IrSiSr2 in R3m | r2SCAN+rVV10 | V/N: 31.0 A^3/atom
As4CoLa2Ni3 in P-4m2 | r²SCAN | V/N: 17.1 A^3/atom
NiPd2Y3 in P4/mmm | r²SCAN | V/N: 20.7 A^3/atom
Cl6Ga4H in Pmn2_1 | r2SCAN+rVV10 | V/N: 23.6 A^3/atom [experimental value: volume 24.18 Å³/atom (150 K, diffraction)]